Q: What does SevenNet-l3i5 (machine-learned potential) give for the neutral Cl vacancy in KCdBiCl<sub>6</sub> in P312 (27-atom cell, from the pure elements)?
A: The defect formation energy is 1.89 eV.

Q: What does r2SCAN give for Mg<sub>3</sub>PtPd<sub>2</sub> in P4/mmm?
A: The volume is 15.6 A^3/atom.

Q: What does HSE06+D3(BJ) give for Bi substituting for Nb in NbReS<sub>4</sub> in P-1 (1 in 6)?
A: The electronic density of states near the Fermi level (within about 0.4 eV) is 0.110 states/eV per atom.

Q: What does BEEF-vdW give for a sheet of FeTaTe3 in P21/m (2 layers)?
A: The electronic density of states near the Fermi level (within about 0.2 eV) is 0.411 states/eV per atom and the maximum site-projected spin moment is 2.159 μB.

Q: What does DD-RSH-CAM give for Ca3NSb in P63/mmc?
A: The theoretical largest E<sub>g</sub> near the Fermi energy is 1.184 eV and the theoretical ε(lowest unoccupied) − ε(highest occupied) is 1.184 eV.

Q: What does HSE06 give for Ga substituting for Cu in wurtz-stannite MgCu<sub>2</sub>SiS<sub>4</sub> (1 in 8)?
A: The theoretical largest E<sub>g</sub> near the Fermi energy is 2.364 eV and the theoretical ε(lowest unoccupied) − ε(highest occupied) is 2.364 eV.
Experiment gives undoped MgCu2SiS4 (orthorhombic, Pmn21) a band gap of 3.2 eV.

Task: estimate the PBEsol result for the (11-20) surface of ZnIn4P4S in R3m (4.1 Å film).
Answer: theoretical energy band gap 1.67 eV

Q: What does HISS give for calcium nitride chloride in P6<sub>3</sub>/mmc?
A: The theoretical energy band gap is 4.22 eV.

Task: estimate the PET-MAD-S 1.6+D3(BJ) (machine-learned potential) result for cubic Fr2KYBr6 in Fm-3m, No. 225.
Answer: lowest optical phonon frequency at Γ (imaginary shown as negative) 10.26 1/cm

Task: estimate the r2SCAN result for Co substituting for Rh (site 2 of 2) in RhSi<sub>2</sub> in C2/m (1 in 12).
Answer: electronic density of states near the Fermi level (within about 0.4 eV) 0.250 states/eV per atom

Task: estimate the PBEsol result for a (10-10)-oriented surface of Y<sub>3</sub>RhGa<sub>3</sub>Si<sub>2</sub> in P-62m (11.8 Å film).
Answer: electronic density of states near the Fermi level (within about 0.2 eV) 0.446 states/eV per atom

Q: What does r2SCAN+D3(BJ)-ATM give for Se substituting for I (site 1 of 2) in CsRb<sub>2</sub>YI<sub>6</sub> in R3 (1 in 18)?
A: The theoretical largest E<sub>g</sub> near the Fermi energy is 2.149 eV and the theoretical ε(lowest unoccupied) − ε(highest occupied) is 1.155 eV.

Q: What does N12 give for the (100) surface of CaNi2Cu4 in I4/mmm (9.3 Å film)?
A: The work function φ is 3.78 eV.

Task: estimate the r2SCAN result for Br substituting for Te in Zr7Te in Fm-3m (1 in 4).
Answer: electronic density of states near the Fermi level (within about 0.4 eV) 1.152 states/eV per atom

Task: estimate the r2SCAN result for the neutral Ca vacancy in SrCaAuSi<sub>3</sub> in Fmmm (24-atom cell).
Answer: average outward relaxation of the first-neighbor shell around the defect 0.034 Å and largest host-atom relaxation distance 0.091 Å

Q: What does N12 give for Na substituting for Co in L12-ordered CoPt<sub>3</sub> (1 in 8)?
A: The electronic density of states near the Fermi level (within about 0.4 eV) is 1.270 states/eV per atom, the spin polarization ratio near the Fermi energy is -39.25 %, the net μ<sub>spin</sub> per cell is 18.92 μB and the maximum site-projected spin moment is 1.850 μB.

Q: What does PBEsol give for a (110)-oriented surface of Mg<sub>2</sub>Y<sub>6</sub>C in C2/m (11.4 Å film)?
A: The work function φ is 3.68 eV.

Q: What does r2SCAN give for Ag<sub>3</sub>AuCd<sub>2</sub>O<sub>8</sub> in P-1 (remark: doubtful)?
A: The orientationally averaged effective hole mass (harmonic average) is 3.909 m_e.

Task: estimate the HSE06 result for As substituting for Se in HgGa<sub>2</sub>S<sub>2</sub>Se<sub>2</sub> in C2 (10% As).
Answer: theoretical largest E<sub>g</sub> near the Fermi energy 1.518 eV, theoretical ε(lowest unoccupied) − ε(highest occupied) 1.518 eV, net μ<sub>spin</sub> per cell 1 μB and maximum site-projected spin moment 0.432 μB

Q: What does PBEsol give for Ce substituting for Ti in tetragonal lead(II) titanate in P4mm (1 in 8)?
A: The theoretical largest E<sub>g</sub> near the Fermi energy is 1.426 eV and the theoretical ε(lowest unoccupied) − ε(highest occupied) is 1.426 eV.

Q: What does vdW-DF3-opt1 give for a (110)-oriented surface of HfNb<sub>2</sub>Mo<sub>8</sub> in C2/m (9.3 Å film)?
A: The work function φ is 4.01 eV.

Task: estimate the HSE06 result for the (001) surface of Ba2TaO4 in I4/mmm (19.9 Å film) (remark: doubtful: it includes the strain energy of another functional's geometry).
Answer: surface formation energy 0.30 J m⁻²

Task: estimate the OFR2 result for Hg substituting for Zn in Mg<sub>2</sub>ZnO<sub>3</sub> in P4<sub>2</sub>/mmc (1 in 8) (remark: doubtful: it includes the strain energy of another functional's geometry).
Answer: ΔE<sub>sub</sub> 2.69 eV

Q: What does r2SCAN+SOC give for a (110)-oriented surface of ScIrCoIn in F-43m (4.4 Å film)?
A: The work function φ is 3.71 eV.

Task: estimate the MEAM (force field) result for FeNi<sub>4</sub> in C2/m.
Answer: B<sub>0</sub> 182 GPa

Q: What does HSE06 give for a neutral H interstitial defect in BaPd<sub>2</sub>Al<sub>5</sub> in Immm (32-atom cell)?
A: The electronic density of states near the Fermi level (within about 0.4 eV) is 0.259 states/eV per atom.

Q: What does HSEsol give for Li substituting for Al in silver aluminium oxide in Pna2<sub>1</sub> (1 in 8)?
A: The theoretical largest E<sub>g</sub> near the Fermi energy is 1.240 eV, the theoretical ε(lowest unoccupied) − ε(highest occupied) is 0.605 eV, the net μ<sub>spin</sub> per cell is 2 μB and the maximum site-projected spin moment is 0.319 μB.
Experiment gives undoped AgAlO2 (Pna21) a band gap of 2.83 eV.

Q: What does r2SCAN give for a neutral Cu-on-In antisite in CuIn<sub>4</sub>AlO<sub>8</sub> in F-43m (28-atom cell)?
A: The electronic density of states near the Fermi level (within about 0.4 eV) is 0.189 states/eV per atom, the spin polarization ratio near the Fermi energy is -87.59 %, the net μ<sub>spin</sub> per cell is 2.014 μB and the maximum site-projected spin moment is 0.534 μB.

Q: What does PBEsol give for the (100) surface of Mo5Ag in P2/m (5.3 Å film)?
A: The electronic density of states near the Fermi level (within about 0.2 eV) is 0.847 states/eV per atom.

Q: What does HSE06 give for LaPt<sub>3</sub>Al<sub>2</sub> in Cmcm?
A: The electronic density of states near the Fermi level (within about 0.4 eV) is 0.384 states/eV per atom.

Task: estimate the LDA result for RbBr2Cl in Cm (remark: doubtful).
Answer: orientationally averaged effective hole mass (harmonic average) 2.126 m_e

Task: estimate the revTPSS result for a (001)-oriented surface of GeSiO<sub>4</sub> in P-42<sub>1</sub>m (5.6 Å film) (remark: doubtful: it includes the strain energy of another functional's geometry).
Answer: surface formation energy 1.21 J m⁻²